DFT results

With PET-MAD-S 1.6 (machine-learned potential), we obtain for Cu6SnWSe8 (space group F-43m) a longitudinal wave velocity of the polycrystalline aggregate of 3.611 km s⁻¹, a S-wave velocity of the polycrystalline material of 1.841 km s⁻¹ and a Θ$_{D}$ (elastic) of 217.7 K.
Calculations on hexagonal CuNaSe (space group No. 187) with vdW-DF yield a mean atomic volume of 22 Å3/atom. In the lab, CuNaSe (P4/nmm) shows a volume of 19.11 Å³/atom (diffraction).
With DFT-LDA, we obtain for Cs2PtCl2Br2 (space group Pmm2) (-1% biaxial strain in the (001) plane) a calculated minimum vertical band gap of 1.694 eV.
With DFT (PBEsol), we obtain for S1 Se1 Sn4 Te2 (space group R-3m, no. 166) a bulk modulus B of 52 GPa.
Calculations on cubic Pt$_{3}$Mo (space group No. 221) (keeping the CrPt$_{3}$ lattice) with DFT-LDA (remark: doubtful; without LO-TO splitting) yield a highest optical phonon frequency at Γ of 199 cm-1.
Calculations on trigonal Pt$_{2}$ZrS$_{5}$Se (space group No. 156) with rVV10 (remark: doubtful: the gap is so narrow that the bands may be inverted) yield an orientationally averaged effective hole mass (harmonic average) of 0.806 mₑ.
Calculations on Sr2CuZn (space group R3m) with r2SCAN+SOC yield an electronic density of states near the Fermi level (within about 0.2 eV) of 0.670 states/eV per atom and an average v$_{F}$ of 5.111 10⁵ m/s.
Calculations on Cd3Hg3Se2Te2S2 (space group Cm) with PET-OMAD-S (machine-learned potential) yield an E$_{form}$ of -0.3 eV per atom.
Calculations on tetragonal Ag$_{2}$RhTi (space group No. 139) (external pressure of 4.5 GPa) with HSE06 hybrid DFT yield a mean atomic volume of 15 Å3/atom.
With DD-r2SCANH, we obtain for Cs2TeI6 (space group Fm-3m) a calculated band-gap energy of 2.6 eV. In the lab, it shows an optical gap of 1.52 eV (optical).
Calculations on monoclinic Zn$_{3}$HgSnS$_{3}$Te$_{2}$ (space group No. 8) with optPBE-vdW yield an E$_{form}$ of -0.5 eV per atom.
With DFT (PBEsol), we obtain for In2Al5P3Sb4 (space group R3m) a mean atomic volume of 27 Å3/atom.
With HSE06 hybrid DFT, we obtain for YGaBAs3 (space group C2221) a mean atomic volume of 22 Å3/atom.
With SCAN, we obtain for tetragonal Ga$_{2}$PtPdCa (space group No. 119) an electronic density of states near the Fermi level (within about 0.2 eV) of 0.451 states/eV per atom.
Calculations on trigonal Sc$_{2}$O$_{2}$Se (space group No. 164) with DD-RSH-CAM+SOC yield a calculated minimum vertical band gap of 3.073 eV.
With r2SCAN meta-GGA, we obtain for tetragonal Zn$_{2}$YGe (space group No. 123) (biaxial ε$_{∥}$ = +1.6%, (001) plane) (remark: without LO-TO splitting) a highest optical phonon frequency at Γ of 209 cm-1.
Calculations on tetragonal ScRbO$_{2}$ (space group No. 122) (external pressure of 3 GPa) with LDA (VWN) (remark: doubtful: it includes the strain energy of another functional's geometry) yield a H − H(P63/mmc) of 144.6 meV per atom.
With HSE06 hybrid DFT, we obtain for tetragonal Ga$_{3}$MgCa (space group No. 119) a single-crystal elastic constant C33 of 131.9 GPa, a single-crystal elastic constant C44 of 43.30 GPa, a polycrystalline Poisson's ratio ν (Hill average) of 0.191, a longitudinal wave velocity of the polycrystalline aggregate of 5.001 km s⁻¹, a S-wave velocity of the polycrystalline material of 3.091 km s⁻¹ and a Θ$_{D}$ (elastic) of 367.8 K.
Calculations on Mg3ZnSe4 (space group I-42m) with DFT (PBEsol) (remark: without LO-TO splitting) yield a highest optical phonon frequency at Γ of 303 cm-1.
Calculations on tetragonal Al$_{4}$Ga$_{3}$InLa$_{2}$Ba$_{2}$ (space group No. 107) with DFT (PBEsol) yield a mean atomic volume of 26 Å3/atom.
With AM05, we obtain for tetragonal CoRuZrSc (space group No. 99) an electronic density of states near the Fermi level (within about 0.4 eV) of 0.490 states/eV per atom.
With r2SCAN meta-GGA, we obtain for monoclinic CdZnOS (space group No. 9) a mean atomic volume of 17 Å3/atom.
With DFT-LDA, we obtain for ReTe2 (space group P63/mmc) a mean atomic volume of 25 Å3/atom.
Calculations on Ac2O3 (space group P-3m1) (at 8 GPa) with DD-r2SCANH yield a calculated minimum vertical band gap of 6.112 eV.